DFT results

monoclinic ordered AlP0.5As0.25Sb0.25 (space group Cm) was studied in DFT-LDA, where its E_form equals -0.4 eV/atom.
orthorhombic GeF2 (space group P2_12_12_1) was studied in rev-vdW-DF2, where its volume per atom equals 16 Å^3/atom. Experiment gives it a volume of 16.73 Å³/atom (diffraction).